Calculated properties

| Crystal | Symmetry | Functional | Result | measured |
|---|---|---|---|---|
| GaAlN$_{2}$ | Pna2$_{1}$, orthorhombic | HSE06 | calculated least direct gap 4.40 eV; calculated band gap with spin-orbit coupling 4.40 eV | - |
| MgB2O4 | Pbcn | HSE06 | calculated least direct gap 7.34 eV | - |
| selenious anhydride | P4$_{2}$/mbc, tetragonal | HSE06 | calculated least direct gap 5.34 eV | - |
| K2Cu4S3 | C2/m | HSE06 | calculated least direct gap 1.12 eV | - |
| Ca2GeO4 | Fd-3m | HSE06 | calculated least direct gap 4.16 eV; calculated band gap with spin-orbit coupling 4.15 eV | - |
| chalcopyrite zinc silicon diphosphide | - | HSE06 | calculated least direct gap 1.99 eV | smallest direct gap = 2.96 eV (298 K) |
| AgCd$_{2}$AlSe$_{4}$ | I$\bar{4}$2m, tetragonal | HSE06 | calculated least direct gap 1.86 eV | - |
| Sb4Se3S3 | Pmc21 | r²SCAN+rVV10 | calculated least direct gap 1.25 eV | Sb4Se3S3 (alloy, Pnma): band gap = 1.33 eV (nanostructure, optical absorption) |
| Ag2Ga2TeS3 | C2 | HSE06 | calculated least direct gap 1.95 eV; calculated band gap with spin-orbit coupling 1.90 eV | - |
| Ba$_{2}$GeSe$_{4}$ | Pnma, orthorhombic | r²SCAN+rVV10 | calculated least direct gap 1.80 eV | - |
| ScGaO$_{3}$ | C2/m, monoclinic | PBE0 | calculated least direct gap 6.06 eV; density 4.59 g/cm³; energy above competing phases -10 meV/atom | - |
| alpha-RbN3 | I4/mcm | HSEsol | calculated least direct gap 5.55 eV; calculated band gap with spin-orbit coupling 5.55 eV; density 2.90 g/cm³; energy above competing phases -86 meV/atom | density = 2.788 g/cm³ (293 K) |
| CaFe2O4-type BaLa$_{2}$O$_{4}$ | - | HSE06 | calculated least direct gap 4.61 eV | - |
| WTe7S8O32 | P1 | HSE06 | calculated least direct gap 2.95 eV | - |
| Sr2CoWO6 | C2/m | r²SCAN+U | calculated least direct gap 2.66 eV | - |
| NaBO2 | R-3c | HSE06 | calculated least direct gap 6.07 eV | - |
| Bi6TeO12 | R-3 | HSE06 | calculated least direct gap 3.79 eV | - |
| AgSbS | Pnma | HSE06 | calculated least direct gap 0.87 eV | - |
| Ba5Ga6O14 | Cmc21 | HSE06 | calculated least direct gap 4.64 eV; calculated band gap with spin-orbit coupling 4.55 eV | - |
| Zr$_{3}$TiO$_{8}$ | I$\bar{4}$2m, tetragonal | HSE06 | calculated least direct gap 5.22 eV | - |
| Zn4Se3S | P-43m | r²SCAN+rVV10 | calculated least direct gap 2.00 eV | - |
| SnGeO$_{4}$ | P2$_{1}$/c, monoclinic | HSE06 | calculated least direct gap 3.14 eV; calculated band gap with spin-orbit coupling 3.14 eV; density 6.68 g/cm³; energy above competing phases 36 meV/atom | - |
| AgZnInTe3 | Cm | HSE06 | calculated least direct gap 1.02 eV; calculated band gap with spin-orbit coupling 0.86 eV | - |
| Sr2BeO3 | Cmce | HSE06 | calculated least direct gap 5.64 eV | - |
| BaLaGa$_{3}$O$_{7}$ | Cmm2, orthorhombic | HSE06 | calculated least direct gap 5.12 eV | - |
| bismuth orthoarsenate | I4$_{1}$/amd, tetragonal | HSE06 | calculated least direct gap 4.92 eV; calculated band gap with spin-orbit coupling 4.02 eV | - |
| orthorhombic La2CoO4 | Cmce | PBE0 | calculated least direct gap 4.25 eV; density 6.87 g/cm³; energy above competing phases 38 meV/atom | - |
| CsAs3O8 | C2/c | r2SCAN | calculated least direct gap 3.35 eV | - |
| Pb$_{7}$Bi$_{4}$Se$_{13}$ | C2/m, monoclinic | HSE06 | calculated least direct gap 1.04 eV; calculated band gap with spin-orbit coupling 0.41 eV | optical gap = 0.23 eV (at an unstated temperature, by diffuse reflectance), band gap = 0.29 eV (monoclinic) |
| Na$_{2}$MgBr$_{4}$ | I4/mmm, tetragonal | HSE06 | calculated least direct gap 4.77 eV | - |
| Ag$_{2}$ZrSe$_{3}$ | C2/m, monoclinic | r2SCAN | calculated least direct gap 0.98 eV | - |
| K$_{2}$HfSe$_{3}$ | C2/m, monoclinic | HSE06 | calculated least direct gap 3.02 eV; calculated band gap with spin-orbit coupling 2.69 eV | - |